r2SCAN+rVV10 predicts that CsHfReN4 (P63) has a magnetic moment of 0.00 μ_B/atom.
r2SCAN+rVV10 predicts that orthorhombic Ba₄CsO₄ (Cmcm, no. 63) has an average volume per atom of 30.8 Å^3/atom.
r2SCAN+rVV10 gives CsRbSn2I6 (P21/m) a rigidity modulus of 7 GPa and a Young modulus of 19 GPa.
DFT (r2SCAN) gives the (11-1) surface of FeTaO4 (P2/c) a surface energy per unit area of 1.02 J/m^2.
DFT (r2SCAN) gives cubic AlBa₂BiO₆ (Fm3̄m, no. 225) a bulk modulus of 146 GPa.
DFT (r2SCAN) predicts that a triclinic Al₁₃NaTe₂₀Zn(011̄) slab (P1, no. 1) has a surface energy per unit area of 0.20 J/m^2.
DFT (r2SCAN) gives rhombohedral Au₂N₅Ti₆ (R3̄m, no. 166) a ΔH_f of -1.58 eV/atom.
DFT (r2SCAN) predicts that NbGe2 (P6222) has a rigidity modulus of 116 GPa and a Young modulus of 278 GPa.
DFT (r2SCAN) predicts that a hexagonal BBa₃O₃Sb(101̄3) slab (P6₃/mmc, no. 194) (remark: may be polar) has a surface energy per unit area of 0.71 J/m^2.
r2SCAN+rVV10 gives a rhombohedral Bi₄Pb₃Pd₃(011̄2) slab (R3̄, no. 148) a WF of 4.12 eV.
r2SCAN+U predicts that monoclinic Fe₆Mn₆O₃₂Zn₁₁ (C2/m, no. 12) has a density ρ of 5.43 g cm⁻³ and an energy above the lowest-energy combination of other phases of 20 meV atom⁻¹.
hybrid DFT (HSE06) predicts that PbTh2O5 (P4/nmm) has a calculated minimum direct band gap of 3.70 eV, a calculated fundamental gap including spin–orbit effects of 3.25 eV, a density ρ of 9.48 g cm⁻³ and an energy above the lowest-energy combination of other phases of 14 meV atom⁻¹.
DFT (r2SCAN) predicts that BaPb8V6O24 (P-3m1) has a calculated band gap of 3.41 eV.
r2SCAN+rVV10 predicts that triclinic BiCs₄O₅Sb (P1̄, no. 2) has a ΔH_f of -1.58 eV/atom.
DFT (r2SCAN) predicts that CoNi2Ga4 (I4/mmm) has a density ρ of 8.19 g cm⁻³, an energy above the lowest-energy combination of other phases of 84 meV atom⁻¹, a cohesive energy of 3.90 eV/atom and an electronic DOS g(E_F) of 0.40 per eV per atom.
DFT (r2SCAN) gives rhombohedral CInNb₂S₂ (R3̄m, no. 166) a weighted surface energy of the Wulff shape of 0.53 J/m^2, a Wulff area fraction of the main facet family of 49 %, a degree of flatness of the equilibrium particle shape of 2.55, an elongation of the equilibrium morphology of 1, a sphericity of the Wulff shape of 0.77 and a formation energy at a particle size of 5 nm of -0.817 eV/atom.
r2SCAN+rVV10 gives a rhombohedral ordered Ga₀.₅Al₁₅.₅Sb₁₉(101̄1) slab (R3, no. 146) (remark: perhaps lowered by a distortion) a surface energy per unit area of 0.82 J/m^2.
optB88-vdW predicts that hexagonal CuMg₂Si (P6₃/mmc, no. 194) has a calculated band gap of 0.00 eV.
PET-MAD corrected by r2SCAN, by classical dynamics predicts that TlCu5S3 (Cmcm) (element: Cu, temperature: 600, vacancies: 0) has a log D_tr (or upper bound) for Cu in the ideal lattice at T = 600 K of -5.26 log₁₀ of cm²/s and an activation energy of copper self-diffusion in the defect-free crystal from molecular dynamics with a DFT-corrected interatomic potential of 0.20 eV.
DFT (r2SCAN) gives tetragonal Ba₂Si₂Te (I4̄2d, no. 122) a magnetic moment of 0.00 μ_B/atom.
DFT (r2SCAN) gives a trigonal CoCuRu(0001) slab (P3m1, no. 156) a r2SCAN molecular adsorption energy of H₂O of -0.31 eV.
DFT (r2SCAN) predicts that a rhombohedral CuPt₂Sn₄(101̄1) slab (R3̄m, no. 166) has a surface energy per unit area of 0.73 J/m^2.
hybrid DFT (HSE06) predicts that tetragonal BiClO₂Sr (I4mm, no. 107) has a calculated band gap of 3.12 eV. In experiments on BiClO2Sr (Cmcm), the band gap is 3.5 eV (powder).
r2SCAN+rVV10 predicts that NdBCTe (Cmce) has a density ρ of 6.53 g cm⁻³ and an electronic DOS g(E_F) of 0.072 per eV per atom.